When tetragonal Li4BaSe2I2 in P4/mmm, #123 is calculated with PBEsol, the CBM effective mass is 0.56 m0.

We ran rSCAN on trigonal Ti3MoS2Se6 in P3m1, #156 (remark: doubtful: it includes the strain energy of another functional's geometry) and found that its formation enthalpy is -1.09 eV/atom.

When triclinic V2Pb2O6F in P1, #1 is calculated with PBE+U, the net spin moment is 0.00 μB per atom.

When tetragonal HfPbO4 in P-4m2, #115 (pressure: 5 GPa) is calculated with HSE06@PBE, the calculated band gap is 1.74 eV.

When tetragonal CsPtGe3 in I4mm, #107 is calculated with PET-OMat-S (machine-learned potential), the formation enthalpy is -0.17 eV/atom.

When cubic RuTi in Pm-3m, #221 (using the RuAl cell parameters) is calculated with SCAN, the density of electronic states g(E) within roughly 0.2 eV on either side of the Fermi level is 0.215 states/eV per atom and the Fermi velocity averaged over the Fermi surface is 8.332 10⁵ m/s.

We ran HSE06 on trigonal ordered Cd0.5Hg0.5S0.5Te0.5 in P3m1, #156 (biaxially strained by -2% in the (0001) plane) and found that its calculated band gap is 0.00 eV.

We ran PBEsol on GaAlAsSb in R3m and found that its mean atomic volume is 25.7 A^3/atom.

We ran r2SCAN on a sheet of Ga2TeSe (remark: doubtful) and found that its E_vac − E_CBM is 4.04 eV.

When thorium brannerite (ThTi2O6) (+2% uniaxial strain parallel to [001]) is calculated with r2SCAN, the largest Th–ligand distance in the first coordination shell is 2.376 Å and the mean transverse normal strain is -0.446 %.

We ran PET-OMat-S (machine-learned potential) on tetragonal ZrSnS4 in P-4m2, #115 and found that its formation enthalpy is -0.76 eV/atom.

We ran PBE on Cs2LiLaCl6 in P4/mmm (remark: doubtful) and found that its mh* (harmonic average over directions) is 4.142 m0.

We ran PBEsol on cubic tungsten(VI) oxide in Pm-3m, #221 (biaxially strained by +1% in the (001) plane) (remark: doubtful) and found that its mh* (harmonic average over directions) is 1.714 m0.

When hexagonal Mn3Ru3AsP2 in P-62m, #189 is calculated with PBE, the electronic density of states at the Fermi level N(EF) is 0.529 states/eV per atom, the spin polarization P close to the Fermi level is -6.92 % and the maximum local spin moment is 3.436 μB.

When tetragonal SRO in I4/mcm, #140 (biaxially strained by +1% in the (001) plane) is calculated with PBE, the unit-cell parameter a is 5.609 Å, the unit cell dimension c is 7.968 Å, the ρ_calc is 6.270 g/cm³, the average nearest-neighbor distance ⟨dNN⟩ is 2.118 Å, the shortest Ru nearest-neighbour distance is 1.992 Å and the largest Ru–ligand distance in the first coordination shell is 2.013 Å. When unstrained SrRuO3 (orthorhombic perovskite, Pnma) is measured, the density is 6518 kg/m³.

When orthorhombic Hf3SnO8 in Amm2, #38 is calculated with HSEsol, the calculated band gap is 4.53 eV.

When monoclinic ordered Hf0.5Zr0.5O2 in P21, #4 is calculated with PBE0@PBE, the calculated minimum vertical band gap is 6.484 eV.

When beta-tin monoselenide in Cmcm, #63 (biaxially strained by +1% in the (010) plane) is calculated with rev-vdW-DF2, the largest Se–ligand distance in the first coordination shell is 3.053 Å and the lattice strain Δd/d0 of the (010) planes is -0.228 %.

When rhombohedral Cd2Zn5S6Se in R3m, #160 is calculated with SevenNet-l3i5 (machine-learned potential), the softest optical mode frequency at q = 0 (negative if unstable) is 25.83 1/cm.

We ran PBE on orthorhombic ordered Zr1.5Hf1.5N4 in Imm2, #44 and found that its θD from the mean sound velocity is 466.4 K.

When α-calcium fluoride is calculated with LDA, the mean atomic volume is 12.5 A^3/atom. Experiment gives CaF2 (Fm-3m) a volume of 13.58 Å³/atom (diffraction).

When rhombohedral HfSnO4 in R-3m, #166 (pressure: 7.5 GPa) is calculated with PBEsol, the softest optical mode frequency at q = 0 (negative if unstable) is 118.4 1/cm, the direction-averaged optical dielectric constant is 5.301, the directionally averaged long-wavelength refractive index is 2.303 and the birefringence Δn (ne − no) is -0.051.

We ran MS2 on wurtzite GaP in P63mc and found that its mean atomic volume is 20.7 A^3/atom. Measurements on GaP (F-43m) find a volume of 20.24 Å³/atom (diffraction).

When orthorhombic Ba2CdGeO5 in Pmm2, #25 (pressure: 12 GPa) is calculated with PBEsol, the density of electronic states g(E) within roughly 0.2 eV on either side of the Fermi level is 0.156 states/eV per atom.